DFT results

## Al3 As1 In4 Sb6 (P1)
r2SCAN results
unit-cell parameter a: 4.463 Å
cell length b: 9.978 Å
unit-cell parameter c: 10.95 Å

## Ge3 Sr5 (I4/mcm), La_Sr center (4-fold site), La doping level: 10%
r2SCAN results
unit-cell parameter a: 8.117 Å
unit-cell parameter c: 15.82 Å
average bond length at the dopant site (4 nearest neighbors): 3.195 Å
relative change in mean atomic volume: -0.958 %

## Ti4InSnC2 (P-6m2), Mg substituting for In, 1 in 4
r2SCAN results
unit-cell parameter a: 3.143 Å
unit-cell parameter c: 14.00 Å
average bond length at the dopant site (12 nearest neighbors): 3.092 Å
relative change in mean atomic volume: 0.138 %

## Al4 Ba1 S6 Se1 (P1), far configuration
HSE06 results
unit-cell parameter a: 5.951 Å
cell length b: 6.306 Å
unit-cell parameter c: 15.12 Å
closest separation of the Se atom pair: 5.071 Å

## ordered ZnS0.75Te0.25 (P-4m2)
r2SCAN results
unit-cell parameter a: 3.957 Å
unit-cell parameter c: 11.05 Å

## Al1 Ni1 Ti2 (P4/mmm)
r2SCAN results
unit-cell parameter a: 2.793 Å
unit-cell parameter c: 7.481 Å

## Mn1 P1 S3 (C2/m)
r2SCAN+rVV10 results
unit-cell parameter a: 6.024 Å
cell length b: 10.44 Å
unit-cell parameter c: 6.769 Å
expt.: a = 6.083, b = 10.534, c = 6.801 Å (powder XRD refinement, on the paper's own axes)

## I6 Nb1 Zr1 (C2/m)
r2SCAN+D3(BJ) results
unit-cell parameter a: 7.274 Å
cell length b: 12.60 Å
unit-cell parameter c: 6.356 Å
ρ: 5.389 g/cc
nearest-neighbor distance averaged over all atoms: 2.856 Å
average distance from Zr to its 8 nearest neighbors: 2.963 Å

## Bi1 La1 O2 Te1 (I4mm)
HSE06 results
unit-cell parameter a: 4.049 Å
unit-cell parameter c: 12.87 Å
ρ: 7.986 g/cc
nearest-neighbor distance averaged over all atoms: 2.561 Å
smallest interatomic separation: 2.315 Å

## Fe2AlB2 (Cmmm)
PBEsol results
unit-cell parameter a: 2.891 Å
cell length b: 11.00 Å
unit-cell parameter c: 2.791 Å
expt.: a = 2.917, b = 11.033, c = 2.866 Å (single crystal, 293 K, single-crystal X-ray diffraction, on the paper's own axes)

## As3 La8 Pt1 Te4 (R-3m), Se_Te center (site 1 of 2), 1 out of 8
r2SCAN results
unit-cell parameter a: 8.874 Å
unit-cell parameter c: 22.18 Å
average bond length at the dopant site (6 nearest neighbors): 3.213 Å
relative change in mean atomic volume: -1.108 %

## orthorhombic BaTiO3
PBEsol results
unit-cell parameter a: 3.950 Å
cell length b: 5.657 Å
unit-cell parameter c: 5.677 Å
expt.: a = 3.99, b = 5.669, c = 5.682 Å (diffraction, on the paper's own axes)

## tetragonal rutile VO2, Rh_V center, 1 out of 8
r2SCAN results
unit-cell parameter a: 4.561 Å
unit-cell parameter c: 2.840 Å
average bond length at the dopant site (6 nearest neighbors): 2.015 Å
relative change in mean atomic volume: 1.263 %

## LaPt (Fm-3m)
r2SCAN results
unit-cell parameter a: 6.003 Å
ρ: 10.26 g/cc
nearest-neighbor distance averaged over all atoms: 3.002 Å
smallest interatomic separation: 3.002 Å

## 4H-BaRuO3, Cs_Ba center (site 1 of 2), 1 out of 8
r2SCAN results
unit-cell parameter a: 5.766 Å
unit-cell parameter c: 9.468 Å
average bond length at the dopant site (12 nearest neighbors): 2.950 Å
relative change in mean atomic volume: 0.969 %

## Co2 Ge1 Mg2 (P4/mbm), In_Ge center, In doping level: 25%
r2SCAN results
remark: doubtful
unit-cell parameter a: 5.998 Å
average bond length at the dopant site (4 nearest neighbors): 2.515 Å
relative change in mean atomic volume: 2.903 %

## Ga1 Ir2 Ni4 Si1 (P-4m2), As_Si center, 1 out of 4
PBEsol results
unit-cell parameter a: 3.750 Å
unit-cell parameter c: 6.806 Å
average bond length at the dopant site (12 nearest neighbors): 2.575 Å
relative change in mean atomic volume: 0.652 %

## C2 Co1 La1 (Amm2), Rh_Co center, 1 out of 8
r2SCAN results
unit-cell parameter a: 3.923 Å
cell length b: 4.551 Å
unit-cell parameter c: 6.186 Å
average bond length at the dopant site (4 nearest neighbors): 2.124 Å
relative change in mean atomic volume: 1.453 %

## scheelite CeNbO4
PBEsol results
unit-cell parameter a: 5.309 Å
unit-cell parameter c: 11.21 Å
ρ: 6.242 g/cc
nearest-neighbor distance averaged over all atoms: 1.969 Å
smallest interatomic separation: 1.879 Å

## In1 Nb2 (P2_1/m)
r2SCAN results
unit-cell parameter a: 3.521 Å
cell length b: 4.670 Å
unit-cell parameter c: 7.174 Å
ρ: 8.731 g/cc
nearest-neighbor distance averaged over all atoms: 2.860 Å
average distance from Nb to its 10 nearest neighbors: 2.957 Å

## Ge1 La2 Pd4 Sn3 (C222)
r2SCAN results
remark: doubtful: the k-mesh, or the interpolation on it, may be too coarse
unit-cell parameter a: 6.455 Å
cell length b: 6.506 Å

## H3 Na2 Rb1 (Immm)
r2SCAN results
unit-cell parameter a: 3.871 Å
cell length b: 4.742 Å
unit-cell parameter c: 11.94 Å

## FeP4, (110) film, about 9 Å thick
PBEsol results
unit-cell parameter a: 5.470 Å
cell length b: 5.632 Å
nearest-neighbor distance averaged over all atoms: 2.161 Å
thickness between the outermost atoms: 7.958 Å

## Ba1 Ru4 Sb12 (Im-3), Pt_Ru center, 1 out of 8
PBEsol results
unit-cell parameter a: 9.316 Å
average bond length at the dopant site (6 nearest neighbors): 2.685 Å
relative change in mean atomic volume: 0.355 %